rhombohedral lithium osmate (R3c) (on the lattice of LiNbO3) was studied in PBEsol, where its calculated band gap equals 0.0 eV.

CsCl-type caesium iodide was studied in HSE06@PBE, where its calculated band gap equals 4.9 eV. In experiments on it, the band gap is 6.3 eV (B2 (CsCl-type)).

rhombohedral NaNCO (R3m) (-1.2% biaxial strain in the (0001) plane) was studied in PBEsol, where its calculated band gap equals 4.4 eV.

Within PBE0@PBE, cubic Li8Se3S (Pm-3m) is found to have a calculated band gap of 4.5 eV.

trigonal SrMg2Sb2 (P-3m1) (+2% biaxial strain in the (0001) plane, other dimensions held) was studied in HSE06@PBE, where its calculated band gap equals 1.4 eV.

Within GW (G0W0@PBE), diamond (carbon) (+2% biaxial strain in the (001) plane) is found to have a calculated band gap of 4.7 eV. Experiment gives unstrained C (diamond, Fd-3m) a band gap of 5.5 eV (298 K).

Within HSE06, ScInN2 (P3m1) is found to have a calculated band gap of 2.5 eV.

Within PBEsol, trigonal zinc silicon nitride (P3m1) (+2% biaxial strain in the (0001) plane) is found to have a calculated band gap of 0.6 eV.

CuAg3Br4 (Pm-3m) was studied in PBEsol, where its calculated band gap equals 0.0 eV.

tetragonal tin(II) sulfide (P42/mmc) was studied in SCAN, where its calculated band gap equals 0.0 eV. In experiments on SnS (orthorhombic (GeS-type, Pnma)), the band gap is 1.16 eV (single crystal, 20 K, x-polarised optical absorption).

tetragonal MgZnTe2 (P-4m2) was studied in LDA, where its calculated band gap equals 1.6 eV.

AuIn2 (Fm-3m) was studied in LDA, where its calculated band gap equals 0.0 eV. As measured, it has a band gap of 0 eV (a metal, no gap).

rock-salt magnesium sulphide (at 5 GPa) was studied in HSE06@PBE, where its calculated band gap equals 4.0 eV.

cubic calcium dichloride (Fm-3m) was studied in HSE06@PBE, where its calculated band gap equals 6.4 eV. Measurements on CaCl2 (Pnnm) find a band gap of 10.5 eV (single crystal, XPS and quantum yield).

rock-salt calcium monoselenide was studied in HSE06, where its calculated band gap equals 2.9 eV. When CaSe (Fm-3m) is measured, the band gap is 3.85 eV.

trigonal lanthanum sesquiselenide (P-3m1) was studied in PW91, where its calculated band gap equals 1.8 eV. Experimentally, La2Se3 (I-43d) has a band gap of 2.3 eV.

Within r2SCAN, anatase titania (I41/amd) (+2% biaxial strain in the (001) plane) is found to have a calculated band gap of 2.4 eV. As measured, unstrained TiO2 (anatase, I41/amd) has a band gap of 3.2 eV.

Pt2Al3 (P-3m1) was studied in WC, where its calculated band gap equals 0.0 eV.

CsCl-type PdCu (+3% biaxial strain in the (110) plane) was studied in r2SCAN, where its calculated band gap equals 0.0 eV. In the lab, unstrained PdCu (Pm-3m) shows a band gap of 0 eV (metallic, no gap).

Within GW (G0W0@PBE), tetragonal Ca2ZnN2 (I4/mmm) is found to have a calculated band gap of 1.5 eV. Experimentally, Ca2ZnN2 (I4/mmm) has a band gap of 1.6 eV (crystalline Ca2ZnN2, powder).

Within GW (G0W0@PBE), tetragonal AlBN2 (P-4m2) (+3% biaxial strain in the (001) plane) is found to have a calculated band gap of 4.3 eV.

orthorhombic caesium peroxide (Immm) (+2.4% biaxial strain in the (001) plane) was studied in HSE06@PBE, where its calculated band gap equals 3.3 eV.

tetragonal Hf2Ge (I4/mcm) (+1.2% biaxial strain in the (001) plane) was studied in PBEsol, where its calculated band gap equals 0.0 eV. Experiment gives unstrained Hf2Ge (I4/mcm) a band gap of 0 eV (metallic, no gap).

wurtzite cadmium(II) selenide (P63mc) was studied in HSEsol, where its calculated band gap equals 1.4 eV. Measurements on it find a band gap of 1.75 eV (wurtzite, 298 K).

Within PBEsol, B1 lead(II) telluride (at 2 GPa) is found to have a calculated band gap of 0.6 eV. Experiment gives PbTe (rock salt, Fm-3m) at ambient pressure a band gap of 0.32 eV (300 K).

tetragonal TiTaNb2 (P4mm) was studied in PBEsol, where its calculated band gap equals 0.0 eV.

rock-salt potassium bromide was studied in GW (G0W0@PBE), where its calculated band gap equals 7.1 eV. As measured, it has a band gap of 7.4 eV.

6H-SiC (P63mc) (+3% uniaxial strain along [0001], other dimensions held) was studied in r2SCAN, where its calculated band gap equals 2.3 eV. Measurements on unstrained SiC (6H, P63mc) find a band gap of 3.02 eV (298 K).

Within AM05, rhombohedral ScPt (R-3m) is found to have a calculated band gap of 0.0 eV. Experimentally, ScPt (CsCl type, Pm-3m) has a band gap of 0 eV (a metal, no gap).

Within LDA, tetragonal PdTi (P4/mmm) (on the lattice of PdCd) is found to have a calculated band gap of 0.0 eV.

Within revPBE, orthorhombic elemental gallium (Cmce) is found to have a calculated band gap of 0.0 eV. Measurements on Ga (Cmce) find a band gap of 0 eV (a metal, no gap).

zinc-blende aluminium phosphide (F-43m) (-1% uniaxial strain along [111]) was studied in GW (G0W0@PBE), where its calculated band gap equals 2.2 eV. In the lab, unstrained AlP (adamantine, F-43m) shows a band gap of 2.41 eV (300 K).